pyrite-type GeN2 (+1% (001) biaxial strain) was studied in HSEsol, where its computed Eg equals 3.57 eV.

BaSrZn4O6 (space group C2/m) was studied in GW (G0W0@HSE06), where its computed Eg equals 3.28 eV.

Cs2InBr5 (space group P4/mmm) was studied in PBEsol, where its computed Eg equals 1.76 eV.

CsRbK2Ca4P4 (space group I4mm) was studied in HSE06, where its computed Eg equals 2.21 eV.

Within PBEsol+DMFT, ZrFeCoSi (space group P4222) is found to have a computed Eg of 0.00 eV.

Within PBEsol, IrPdGe (space group P4/nmm) (-1% biaxial strain in the (100) plane) is found to have a computed Eg of 0.00 eV.

C2H4O2SSe (space group Pc) (4.5 GPa) was studied in RS-DDH, where its computed Eg equals 4.97 eV.

TaAg6Al5 (space group Cmmm) (in the TaRu6Al5 lattice) was studied in HSE06, where its computed Eg equals 0.00 eV.

CePtSi (space group I4_1md) (4.5 GPa) was studied in HSE06, where its computed Eg equals 0.00 eV. In the lab, CePtSi (I41md) at ambient pressure shows a band gap of 0 eV (a metal, no gap).

PSF3 (space group Pmn21) (at 8 GPa) was studied in HSE06+D3, where its computed Eg equals 6.19 eV.

gold(III) chloride (space group P2_1/c) was studied in rev-vdW-DF2, where its computed Eg equals 1.03 eV.

B1 thallium chloride was studied in AM05, where its computed Eg equals 2.44 eV. In the lab, TlCl (CsCl structure, Pm-3m) shows a band gap of 3.25 eV (4.2 K, indirect, X6+ to R6-).

HgZnSi2O6 (space group P3m1) was studied in mBJ, where its computed Eg equals 1.00 eV.

CaMgPb2P4 (space group Aem2) was studied in HSE06, where its computed Eg equals 0.55 eV.

Within r2SCAN+SOC, L12 ScIr3 (space group Pm-3m) is found to have a computed Eg of 0.00 eV.

Within PBEsol+DMFT, divanadium nitride (space group P4_2/mnm) is found to have a computed Eg of 0.00 eV.

Within vdW-DF3-opt2, In3Ga4P6As (space group Cm) (-2.25% (100) biaxial strain) is found to have a computed Eg of 0.86 eV.

Rb2Li2SeTe (space group P4mm) was studied in r2SCAN, where its computed Eg equals 2.82 eV.

Within HSE06, wurtz-stannite MgCu2SiS4 (-1% (001) biaxial strain) is found to have a computed Eg of 3.15 eV. In the lab, unstrained MgCu2SiS4 (Pmn21) shows a band gap of 3.2 eV (powder, UV/Vis/NIR diffuse reflectance).

Within rVV10, C29H23OP (space group Cc) is found to have a computed Eg of 3.43 eV.

Within HSE06+D3, Bi2In2Te3S3 (space group Pm) is found to have a computed Eg of 0.96 eV.

Within B3LYP, Mg2AsP7 (space group P1) (-1% uniaxial strain along [001]) is found to have a computed Eg of 1.62 eV.

Within DD-RSH-CAM, hexagonal zinc metatitanate (+1% axial strain in the [0001] direction) is found to have a computed Eg of 5.98 eV. Experiment gives unstrained ZnTiO3 (R-3) a band gap of 3.06 eV.

Within HISS, Zr5SSe9 (space group P3m1) (4.5 GPa) is found to have a computed Eg of 0.68 eV.

Sn7Ge7Si2 (space group P3m1) (-2% (10-10) biaxial strain) was studied in r2SCAN, where its computed Eg equals 0.00 eV.

Within LDA, manganese diselenide (space group P-3m1) (↑↑↓) is found to have a computed Eg of 0.00 eV.

Within HSE06+D3, coronene (C24H12) (6 GPa) is found to have a computed Eg of 2.65 eV. Measurements on C24H12 (P21/c) find an optical gap of 2.8 eV (film, 100 nm, electron energy-loss spectroscopy).

LaTa2Si2C (space group P4/mmm) was studied in HSE06, where its computed Eg equals 0.00 eV.

Within PBEsol+SOC, ZrCr2Pd9 (space group P4/mmm) is found to have a computed Eg of 0.00 eV.

Ba2GeO4 (space group P21/c) (on the lattice of Sr2GeO4) was studied in r2SCAN, where its computed Eg equals 5.50 eV.

Within BEEF-vdW, Y2Ni3TlGe4 (space group P-4m2) is found to have a computed Eg of 0.00 eV.

Al2Se3 (space group C2/c) was studied in LDA (remark: doubtful: the gap is so narrow that the bands may be crossed or inverted), where its computed Eg equals 0.09 eV. In the lab, Al2Se3 (α) shows a band gap of 3.1 eV.